First-principles data

Compound & Symmetry & Method & Volume [Å³/atom] & measured \\
\hline
AlGaHf & #129 & MACE-MPA-0 (machine-learned potential) & 17.4 & - \\
Ta4SeS7 & R3m & SCAN+rVV10 & 20.2 & - \\
thortveitite-type V$_{2}$Cd$_{2}$O$_{7}$ & - & r²SCAN+D3(BJ) & 13.9 & V2Cd2O7 (P-1): volume 12.79 Å³/atom (296 K, diffraction) \\
NiCoCe$_{2}$N & #123 & DFT (PBEsol) & 16.7 & - \\
Rh$_{3}$Mn$_{2}$In & #123 & r2SCAN meta-GGA & 14.9 & - \\
Sr$_{2}$Mg$_{2}$SiSn & #11 & HISS & 28.0 & - \\
AuPtMg$_{2}$Ba & #42 & MACE-MPA-0 (machine-learned potential) & 24.6 & - \\
VTa$_{3}$Se$_{10}$ & #6 & rev-vdW-DF2 & 31.3 & - \\
Be$_{3}$MgGe$_{4}$P$_{8}$ & #5 & MACE-MPA-0 (machine-learned potential) & 18.8 & - \\
TaSiGe & #151 & DFT-LDA & 14.8 & - \\
Au$_{2}$NiCd$_{3}$ & #123 & PET-OMat-S (machine-learned potential) & 18.0 & - \\
Ga$_{2}$Cu$_{4}$AuAgTe$_{8}$ & #44 & MACE-MPA-0 (machine-learned potential) & 28.6 & - \\
Zr6CO2 & P-31m & SevenNet-0 (machine-learned potential) & 16.6 & - \\
Mo$_{4}$W$_{3}$Ta$_{2}$ & #164 & EAM (force field) & 16.2 & - \\
Cu$_{2}$Ru$_{3}$Ir & #164 & DFT (PBEsol) & 13.1 & - \\
Ta8CoNi3Al12 & R-3m & BEEF-vdW & 14.9 & - \\
Ni$_{2}$Ir$_{4}$WMo$_{5}$ & #8 & MACE-MPA-0 (machine-learned potential) & 14.4 & - \\
Sc2Ir3Ga & P-3m1 & r2SCAN meta-GGA & 15.5 & - \\
CdRb$_{2}$SbH & #11 & DFT (PBEsol) & 33.4 & - \\
InAl$_{2}$Cu$_{2}$Ni$_{2}$ & #38 & r2SCAN meta-GGA & 13.1 & - \\
PdSr$_{2}$ & #140 & PET-MAD-S 1.6 (machine-learned potential) & 33.5 & - \\
Sn$_{6}$AgSr & #123 & PET-MAD-S 1.6 (machine-learned potential) & 29.6 & - \\
Al$_{4}$PtCo$_{2}$Ru & #123 & r2SCAN meta-GGA & 12.6 & - \\
PdAl4Si & R-3m & r2SCAN meta-GGA & 17.4 & - \\